A 2D sheet of B2 C1 Se1 (space group R3m) (3 monolayers) was studied in DFT (PBE), where its electron affinity equals 3.62 eV.
A 2D sheet of ordered In0.5Ga0.5Se was studied in PBE+rVV10L (remark: doubtful), where its electron affinity equals 4.15 eV.
Within DFT (PBE), the (0001) face of ilmenite magnesium metastannate (18.8 Å slab) is found to have an electron affinity of 3.18 eV.
The (100) face of ordered HgSe0.8Te0.2 (space group I-4m2) (6.6 Å slab) was studied in PBEsol+D3, where its electron affinity equals 4.28 eV.
The (100) face of lithium orthothiophosphate (space group I-42m) (8.4 Å slab) was studied in DFT (PBE), where its electron affinity equals 3.85 eV.
The (110) face of zinc-blende Si0.5Ge0.5 (5.9 Å layer with hydrogen surface passivation) was studied in HSE06@PBE, where its electron affinity equals 2.88 eV.
A 2D sheet of Sb2 Se2 Sn1 Te2 (space group R3m) (number of layers: 1) was studied in rVV10 (remark: doubtful), where its electron affinity equals 4.54 eV.
Within r2SCAN meta-GGA, the (100) face of ordered CdS0.8Se0.2 (space group Imm2) (6.2 Å slab) is found to have an electron affinity of 3.96 eV.
Within HSE06@PBE, the (010) face of Ca1 F4 Mg1 (space group Cmmm) (14.3 Å slab) is found to have an electron affinity of 2.15 eV.
When ZnTe (F-43m) is measured, the electron affinity is 3.53 eV. The (10-10) face of wurtzite zinc telluride (15.1 Å slab) was studied in WC, where its electron affinity equals 3.81 eV.
When AlAs (F-43m) is measured, the electron affinity is 3.5 eV (300 K). The (110) face of aluminium arsenide (6.1 Å slab) was studied in PW91, where its electron affinity equals 5.02 eV.
Within DFT (PBE), a (0001) slab of Cd2 P2 Sr1 (approximately 15 Å thick, indexed in the ordered unit cell, with Zn on the outermost Cd sites) is found to have an electron affinity of 4.45 eV.
Within HSEsol, the (111) surface of cubic Ag2O (space group Pn-3m) (5.4 Å film) is found to have an electron affinity of 4.41 eV.
Experimentally, TiO2 (rutile, P42/mnm) has an electron affinity of 4 eV (single crystal, derived from Au barrier height, assuming effective mass 9 m0, Au Schottky barrier). Within HSE03, the (100) surface of rutile TiO2 (space group P42/mnm) (9.2 Å film) is found to have an electron affinity of 4.91 eV.
Within SCAN, the (10-10) face of cinnabar (mercuric sulfide) (space group P3221) (11.9 Å slab) is found to have an electron affinity of 4.37 eV.
Within DFT-LDA, the (11-20) surface of HgSnN2 (space group P3m1) (7.1 Å film) is found to have an electron affinity of 5.56 eV.
Measurements on the (10-10) surface of ZnO (P63mc) find an electron affinity of 4.6 eV ((10-10) face). The (10-10) face of zinc(II) oxide (8.4 Å slab) was studied in HSE06@PBE, where its electron affinity equals 4.60 eV.
Within PBE+D3(BJ), the (010) surface of In4GaP4As (space group Cm) (4.1 Å film) is found to have an electron affinity of 3.45 eV.
Experiment gives HfO2 (phase not stated) an electron affinity of 2.7 eV. Within DFT (PBEsol), the (100) face of t-hafnium dioxide (5.4 Å slab) is found to have an electron affinity of 2.11 eV.
In the lab, ZnS (phase not stated) shows an electron affinity of 3.82 eV (300 K). The (10-10) face of wurtzite zinc(II) sulfide (13.0 Å slab) was studied in DFT (PBE), where its electron affinity equals 3.41 eV.
Within DFT (PBE), a (001) slab of lithium bromide (~14 Å thick, outermost Li replaced by Ag) is found to have an electron affinity of 3.48 eV.
Within DFT-LDA, a sheet of InS (space group R3m) (4 layers) is found to have an electron affinity of 5.12 eV.
Within DFT (PBEsol), the (11-20) face of Al1 C2 V1 (space group R3m) (8.1 Å slab) is found to have an electron affinity of 3.90 eV.
Within RPBE, the (100) face of Ge2 Si1 (space group Pmn21) (5.9 Å layer with hydrogen surface passivation) is found to have an electron affinity of 3.04 eV.
Within rSCAN, the (111) surface of diamond cubic Si (space group Fd-3m) (12.6 Å film, hydrogen-capped) is found to have an electron affinity of 3.76 eV.
Experimentally, SiO2 (amorphous) has an electron affinity of 0.9 eV (298 K). Within PBE0@PBE, the (0001) face of alpha-quartz silicon dioxide (9.1 Å slab) is found to have an electron affinity of 3.64 eV.
Within r2SCAN meta-GGA, the (11-20) face of ordered NaCl0.5Br0.5 (space group R-3m) (11.9 Å slab) is found to have an electron affinity of 1.63 eV.
Within DFT-LDA, a 2D sheet of Br1 Cl5 Ge1 Hg1 (remark: doubtful) is found to have an electron affinity of 5.23 eV.
In the lab, KI (Fm-3m) shows an electron affinity of 1.1 eV. Within SCAN, the (001) face of potassium iodide (space group Fm-3m) (10.5 Å slab) is found to have an electron affinity of 1.24 eV.
As measured, PbS (Fm-3m) has an electron affinity of 4.6 eV (300 K). The (110) surface of galena (PbS) (space group Fm-3m) (18.8 Å film) was studied in HSE06 hybrid DFT, where its electron affinity equals 3.92 eV.
Within DFT (PBE), the (100) face of tetragonal yttrium oxide chloride (7.8 Å slab) is found to have an electron affinity of 1.77 eV.
Within PBE+D3(BJ), a 2D sheet of tolbachite (cupric chloride) (space group C2/m) (4 monolayers) is found to have an electron affinity of 6.48 eV.